First-principles data

Task: estimate the hybrid DFT (HSE06) result for Al12O17 (P63mc, No. 186).
Answer: calculated band gap 4.02 eV

Task: estimate the DFT (r2SCAN) result for YbMg2N2 (P-3m1, No. 164).
Answer: density 6.40 g/cm³, energy above competing phases 116 meV/atom and cohesive energy 3.99 eV/atom

Q: What does DFT (r2SCAN) give for Zr2TaGa (Fm-3m, No. 225)?
A: The energy of formation is -0.12 eV/atom.

Task: estimate the DFT (r2SCAN) result for Pd2PtSi (Pnma, No. 62) (slab: large).
Answer: adsorption energy of H by r2SCAN -0.49 eV, adsorption energy of S by r2SCAN -0.92 eV and adsorption energy of H less that of S by r2SCAN 0.43 eV

Q: What does DFT (r2SCAN) give for Pd2PtB (Pnma, No. 62) (remark: −0.57 eV and −0.66 eV on other faces)?
A: The adsorption energy of H by r2SCAN is -0.45 eV.

Task: estimate the DFT-PBEsol result for LuTiSi (P4/nmm, No. 129).
Answer: volume 18.9 Å³/atom

Task: estimate the DFT (r2SCAN) result for Ti2TaMoC4 (I-4m2).
Answer: volume 10.4 Å³/atom

Task: estimate the DFT (r2SCAN) result for Pt5Cd3 (I4/mmm, No. 139).
Answer: volume 16.5 Å³/atom

Q: What does the study of adsorption in BEEF-vdW (on RPBE's structures) give for a (100) slab of Ni3InAs (Pbcm, No. 57)?
A: The spread of the adsorption energy of H over BEEF-vdW's ensemble is 0.08 eV, the spread of the adsorption energy of CO over BEEF-vdW's ensemble is 0.31 eV and the spread of the adsorption energy of H less that of CO over BEEF-vdW's ensemble is 0.29 eV.

Task: estimate the DFT (r2SCAN) result for TlSr11Te12O48 (P2, No. 3).
Answer: energy of formation -1.90 eV/atom

Q: What does DFT (r2SCAN) give for YHfGe (P4/nmm) (remark: the magnetic order is undecided)?
A: The largest atomic moment is 0.11 μB, the magnetisation is 0.01 T, the size of the spin polarisation at Fermi level is 21 % and the lead of parallel spins over the best other order is 0.0 meV per magnetic atom.

Q: What does DFT (r2SCAN) give for Zr2Si2AsS (P4/nmm, No. 129)?
A: The mean surface energy of the equilibrium shape is 0.84 J/m², the share of the equilibrium shape on its main form of face is 59 %, the flatness of the equilibrium shape is 2.99, the elongation of the equilibrium shape is 1, the sphericity of the equilibrium shape is 0.75 and the formation energy of a 5 nm particle is -0.950 eV per atom.

Task: estimate the r2SCAN+rVV10 result for PbLu4Se3 (I4/mmm, No. 139).
Answer: volume 23.7 Å³/atom

Task: estimate the r2SCAN+rVV10 result for Li2Ca9Sn3O4 (Cmmm, No. 65).
Answer: net moment 0.00 μB/atom

Task: estimate the DFT (r2SCAN) result for a (001) slab of V2WRe4Al (I4/mmm, No. 139).
Answer: surface energy 3.56 J/m2

Q: What does DFT (r2SCAN) give for a (100) slab of tetragonal SrTiO3 (I4/mcm, No. 140)?
A: The ionization energy is 6.51 eV.
In the lab, SrTiO3 (cubic perovskite, Pm-3m) shows an ionisation energy of 7.5 eV ((001) face, photoelectron spectroscopy).

Q: What does DFT (r2SCAN) give for Mo3Sb (Pm-3n, No. 223)?
A: The bulk modulus is 235 GPa.

Task: estimate the r2SCAN+U result for V3(PO4)2 (P21/c, No. 14).
Answer: bulk modulus 93 GPa

Task: estimate the DFT (r2SCAN) result for LiNiVO4 (Imma).
Answer: bulk modulus 142 GPa

Q: What does DFT (LDA) give for Ni12Zn3GaN3 (R-3m, No. 166)?
A: The repulsion by spin fluctuations μₛ is 0.41.

Q: What does DFT (r2SCAN) give for Ba3IF5 (P4/nmm, No. 129)?
A: The energy of formation is -3.85 eV/atom.

Task: estimate the hybrid DFT (HSE06) result for Ba2MgGe2O7 (P-421m).
Answer: energy of formation -2.47 eV/atom

Q: What does DFT (r2SCAN) give for Ba2Zr2TiO8 (Cm, No. 8)?
A: The shear modulus is 72 GPa and the Young's modulus is 187 GPa.

Q: What does r2SCAN+U give for CuVO2 (C2/m, No. 12)?
A: The density is 5.42 g/cm³ and the energy above competing phases is 44 meV/atom.